With v2-sregTM, we obtain for V2MgO4 [#141] a density of states within about 0.4 eV of the Fermi level of 0.453 states/eV per atom and a largest spin moment on one atom of 1.657 μB. In the lab, it shows an ordered moment of 0.7 μB (for V, neutron diffraction).

Calculations on a neutral vacancy on the W sublattice in a sheet of WTaS3Se (calculated in a cell of 36 atoms) with r2SCAN+SOC yield a density of states within about 0.4 eV of the Fermi level of 0.423 states/eV per atom.